DFT results

compound  symmetry  case  expt.  functional  remark  theoretical band gap [eV]
Zr2Te4SeS  Pm  -  -  LDA  -  0.00
Sb2 Sc3 Se1  Immm  -1.2% uniaxial strain along [100]  -  MGGAC  -  0.00
Co1 In1 Sc2  P4/mmm  -0.5% biaxial strain in the (100) plane  -  r2SCAN  -  0.00
Bi1 Sb2 Sc1 Se2 Te4  Pm  +1.5% biaxial strain in the (010) plane  -  r2SCAN+D3(BJ)  -  0.84
Pt2SSe  P-4m2  -  -  HSE06  -  1.36
Cd4 S2 Se1 Te1  R3m  +1.5% uniaxial strain along [1-100]  -  vdW-DF-cx  -  0.00
Be1 Hg1 S3 Zn1  Imm2  -1.5% biaxial strain in the (100) plane  -  PBEsol  -  1.27
Ba1 Sn2 Te3  P-3m1  -  -  r2SCAN  -  0.97
Ga1 K1 Se2  I4/mcm  -  -  HISS  -  3.47
GaAl3N4  P-4m2  -3.6% biaxial strain in the (001) plane  Al0.75Ga0.25N (alloy, wurtzite, P63mc): band gap 5.25 eV (film, 300 K, deep-UV photoluminescence)  sX-LDA  -  3.98
Cd1 S2 Zn1  P63mc  -  -  DSH  -  2.90
Hf2 S4 Se2 Ti1  P-3m1  -  -  LDA  doubtful: the gap is so narrow that the bands may be crossed or inverted  0.11
Ca1 Rh2 Sn2 Sr1  Imma  -  -  MS0  -  0.00
Cl1 I2 In1 Mg1  P4/mmm  -  -  HSE06  -  2.90
Br1 Cs1 O6 Ti1  P312  on the lattice of CsTiO6I  -  DSH  -  4.24
Ru3 Si2 W1  P4/mmm  -  -  WC  -  0.00
TiCu2Al  Fm-3m  +3% uniaxial strain along [110]  -  HSE06  -  0.00
Cd5 Se3 Te2  Imm2  +1.6% biaxial strain in the (010) plane, other dimensions held  CdSe0.6Te0.4 (hexagonal, P63mc): band gap 1.55 eV (film, optical absorption)  HSE06  -  1.25
LaRh2GeP  I4mm  -  -  r2SCAN+rVV10  -  0.00
Al1 Ga3 Ge2 Rb4 Si2  Imm2  -  -  evGW@r2SCAN  -  0.24
beryllium telluride  F-43m  -  band gap 2.8 eV (indirect)  HSE06  -  2.69
Cu3 Rh2  R-3m  +1.5% biaxial strain in the (0001) plane  -  HSE06  -  0.00
Au2 Mg1 Sc1  P63/mmc  -  -  LDA  -  0.00
mercuric oxide  P3221  -  HgO (Pnma): band gap 1.9 eV (powder)  PBEsol0  -  2.88
Br2 Ca1 H4 O2  C2/m  -  -  B3LYP  -  6.18
Ca1 La2 Te3  P-3m1  +1.8% shear strain between [0001] and [1-100]  -  r2SCAN+SOC  -  0.00
As1 O5 Ta1  P4/n  -  -  r2SCAN  -  4.16
Br5 Cs2 K1 O1 Zr1  I4mm  -  -  evGW0@PBEsol  -  5.97
LaNi  R-3m  -  LaNi (Cmcm): band gap 0 eV (a metal, no gap)  HSE06  -  0.00
Ca2Cu3Ga  Cm  -  -  HSE06  -  0.00
C5 Si2 Ta2 Ti1  P3m1  -4.5% biaxial strain in the (11-20) plane  -  r2SCAN+rVV10+SOC  -  0.00
Bi1 Fe2 O8 Sb1  Immm  +0.8% uniaxial strain along [100]  -  PBEsol  doubtful: the gap is so narrow that the bands may be crossed or inverted  0.05